DFT results

Crystal & Symmetry & Case & Theory & Remark & Result & measured \\
\hline
tetragonal LiCuAl$_{2}$Te$_{4}$ & I$\bar{4}$, no. 82 & - & PET-MAD-S 1.6 (machine-learned potential) & - & lowest zone-centre optic mode frequency (negative when imaginary) 55.01 1/cm & - \\
Ba2ScBiO6 & R-3 & - & r²SCAN & doubtful & formation energy -2.71 eV/atom & - \\
orthorhombic InAlBP$_{3}$ & Pmn2$_{1}$, no. 31 & - & r²SCAN & - & reciprocal of the direction-averaged inverse hole effective mass 0.277 m0 & - \\
tetragonal Cu$_{5}$NiSn$_{2}$ & I4/mmm, no. 139 & - & vdW-DF2 & doubtful & alloy formation enthalpy from the Pm$\bar{3}$m parent compounds Ni$_{3}$Sn and Cu$_{3}$Sn 9.469 meV/atom & - \\
GaAlSe3 & R32 & - & r²SCAN & - & calculated density 5.272 g/cm3; avg. NN distance r$_{NN}$ 2.528 angstrom; unit-cell edge length a 6.453 angstrom; unit-cell edge length c 17.48 angstrom; ⟨d$_{NN}$⟩ (Se site, 4-fold coordination) 2.583 angstrom & - \\
monoclinic Sc$_{2}$GaN$_{3}$ & C2/c, no. 15 & - & evGW0@r2SCAN & - & calculated minimum direct band gap 2.640 eV & - \\
orthorhombic AgSc$_{2}$In & Pmmm, no. 47 & - & HSE & - & mean atomic volume 21.4 Å^3/atom & - \\
tetragonal Y$_{3}$Ir$_{2}$Au & P4/mmm, no. 123 & - & MACE-MPA-0 (machine-learned potential) & - & mean atomic volume 21.4 Å^3/atom & - \\
tetragonal Hf$_{5}$BN$_{4}$ & I4/m, no. 87 & P = 6 GPa & r²SCAN & - & lowest zone-centre optic mode frequency (negative when imaginary) 131.1 1/cm & - \\
tetragonal Mg$_{2}$PbSiSb$_{4}$ & I$\bar{4}$, no. 82 & +1.6% biaxial strain in (001), no Poisson relaxation & PET-MAD-S 1.6+D3(BJ) (machine-learned potential) & - & strain energy 4.667 meV/atom; half-trace of the in-plane stress tensor (compression negative) 1.390 GPa & - \\
B2 RhIn & - & -1% (001) biaxial strain & r²SCAN & - & mean atomic volume 16.5 Å^3/atom & unstrained RhIn (Pm-3m): volume 16.32 Å³/atom (diffraction) \\
triclinic As$_{4}$O$_{7}$ & P$\bar{1}$, no. 2 & - & MACE-MPA-0+D3(BJ) (machine-learned potential) & - & Voigt–Reuss–Hill shear modulus 25.83 GPa; isotropic Young's modulus in the Voigt–Reuss–Hill (VRH) scheme 62.01 GPa; Poisson's ratio (Voigt–Reuss–Hill average) 0.200; isotropic aggregate V$_{P}$ 3.881 km s⁻¹; polycrystalline shear wave velocity 2.376 km s⁻¹; elastic-constant Debye temperature T$_{D}$ 327.4 K & - \\